First-principles data

At the HSE06 hybrid DFT level, Ag2CdGeS4 [I-4] (+1.5% biaxial strain in the (001) plane) shows a computed min. direct gap of 1.960 eV, a ΔE vs. the undeformed cell of 1.590 meV per atom and an average in-plane stress (σxx + σyy)/2 (tensile > 0) of 0.718 GPa. Experiment gives unstrained Ag2CdGeS4 (orthorhombic, Pna2_1, Pna21) a band gap of 2.32 eV.
According to rSCAN, Ti5Pd [P4/mmm] has a density of electronic states g(E) within roughly 0.2 eV on either side of the Fermi level of 1.159 states/eV per atom.
At the r2SCAN meta-GGA level, TaHfInC [P-3m1] shows a formation energy per atom of -0.7 eV/atom.
At the HSE06 hybrid DFT level, KBe2BO3F2 [R32] (-2.25% biaxial strain in the (10-10) plane, other dimensions held) shows a computed min. direct gap of 8.309 eV. As measured, unstrained KBe2BO3F2 (R32) has an optical gap of 8.45 eV (UV absorption edge).
According to HSE06 hybrid DFT, LiCeS2 [R-3m] has a V/N of 22 Å3/atom.
At the DD-r2SCANH level, SrInAlTeSe3 [Aem2] shows a computed band gap of 2.6 eV.
According to r2SCAN meta-GGA, ordered Zr0.5Ti0.25Hf0.25O2 [C222] (remark: without LO-TO splitting) has a highest optical phonon frequency at Γ of 820 cm-1.
At the vdW-DF-cx level, Sn3TeSe8 [R-3m] (strained +2.25% in shear between [11-20] and [0001]) shows a density of electronic states g(E) within roughly 0.4 eV on either side of the Fermi level of 0.272 states/eV per atom, a ΔE vs. the undeformed cell of 0.094 meV per atom and a τ_shear of 0.255 GPa.
According to SCAN, RuPdSi [F-43m] has a V/N of 15 Å3/atom.
According to PET-OMAD-S (machine-learned potential), ordered LaGaTe0.5Se1.5 [Pm] has a V/N of 25 Å3/atom.
At the r2SCAN meta-GGA level, CuAuAgIn [P42/mmc] shows a formation energy per atom of -0.1 eV/atom.
At the r2SCAN meta-GGA level, In4BSb5 [Imm2] (remark: without LO-TO splitting) shows a highest optical phonon frequency at Γ of 524 cm-1.
At the DFT (PBEsol) level, CrB-type HfNi (remark: without LO-TO splitting) shows a highest optical phonon frequency at Γ of 227 cm-1.
At the HSE06 hybrid DFT level, SnGeSi4 [P3m1] (remark: doubtful) shows a computed min. direct gap of 0.482 eV.
At the r2SCAN-L level, CdAg5 [F-43m] shows a density of electronic states g(E) within roughly 0.2 eV on either side of the Fermi level of 0.346 states/eV per atom.
According to BEEF-vdW, MgSc2Te4 [R-3m] has a V/N of 31 Å3/atom.
At the MACE-MPA-0 (machine-learned potential) level, ordered Ta0.75Nb0.25SbO [P1] shows a lowest zone-centre optic mode frequency (negative when imaginary) of 48.33 cm-1.
According to r2SCAN meta-GGA, InGa5As6 [P31m] has a V/N of 24 Å3/atom.
At the HSE06 hybrid DFT level, ordered HfTiGe0.5Si0.5 [P4mm] shows a lowest zone-centre optic mode frequency (negative when imaginary) of 105.3 cm-1.
According to DFT (PBEsol), ordered Ba1.5SrCa0.5SiCl2 [C2] (remark: doubtful: it relaxed to a cell whose proportions differ from the given one's by over 8%) has a V/N of 31 Å3/atom.
According to DFT (PBEsol), PtSe2 [Fd-3m] (remark: doubtful) has an average κL at 300 K of 27.80 W/m·K and an average lattice thermal conductivity of the isotopically pure crystal at 300 K of 28.59 W/m·K. When PtSe2 (P-3m1) is measured, the thermal conductivity is 40.42 W/(m K) (in the basal plane, 59 nm thick flake, from Eg mode, optothermal Raman).
At the HSE06 hybrid DFT level, ordered Ba0.25Ca0.75S [P4/mmm] (under 2 GPa pressure) shows a unit-cell parameter a of 4.156 Å, a unit cell dimension c of 11.62 Å, a density of 3.192 g/cm^3 and a mean distance to the closest neighbouring atom of 2.816 Å.
According to DFT-LDA, ScAlO3 [R3c] has a V/N of 9 Å3/atom. As measured, ScAlO3 (Pnma) has a volume of 9.30 Å³/atom (293 K, diffraction).
At the HSE06 hybrid DFT level, Ti4Ni4In2BiSb [I-4] ((001)-plane biaxial strain: -1.5%) shows a V/N of 17 Å3/atom.